Computed values

Cu₂AlO₂ (space group P3̄m1, trigonal) was studied in r2SCAN meta-GGA, where its bulk modulus equals 167 GPa.

Within r2SCAN+rVV10, K5Ba2Te3 (space group R3m) is found to have a bulk modulus of 5 GPa.

a CaGe₃Te₄(112̄0) slab (space group R3m, rhombohedral) was studied in r2SCAN+rVV10, where its surface energy equals 0.42 J/m².

InAlN2 (space group P-4m2) (temperature: 300) was studied in Boltzmann equation in PET-MAD, on a structure that the potential relaxed and DFT didn't, where its mean lattice thermal conductivity at 300 K by the Boltzmann equation in a learned potential equals 111.78 W/(m K), its lattice thermal conductivity in its best direction at 300 K by the Boltzmann equation in a learned potential equals 127.33 W/(m K), its lattice thermal conductivity in its worst direction at 300 K by the Boltzmann equation in a learned potential equals 80.68 W/(m K), its ratio of the best direction's lattice thermal conductivity to the worst's at 300 K by the Boltzmann equation in a learned potential equals 1.58, its mean lattice thermal conductivity with one isotope of each element at 300 K by the Boltzmann equation in a learned potential equals 112.86 W/(m K) and its mean width of the phonons, as a share of their frequency, at 300 K by the Boltzmann equation in a learned potential equals 0.30 %.

a LiPd₂Be₁₅(0001) slab (space group R3̄m, rhombohedral) was studied in r2SCAN meta-GGA, where its surface energy equals 2.08 J/m².

KNaGa2Bi2Sb6 (space group Pmn21) (temperature: 600, bands: hse06, carriers: electrons, doping: 19) was studied in strained cells' levels (r2SCAN, without spin-orbit coupling), where its electrons' deformation potential equals 2.8 eV.

BeGeN₂ (space group Pmc2₁, orthorhombic) was studied in evGW0 from r2SCAN, where its least direct gap by evGW0 equals 5.51 eV. In the lab, it shows a band gap of 4.9 eV (powder, diffuse reflectance).

In₅Se₂S₄ (space group R3̄m, rhombohedral) was studied in r2SCAN+rVV10, where its energy of formation equals -0.64 eV per atom.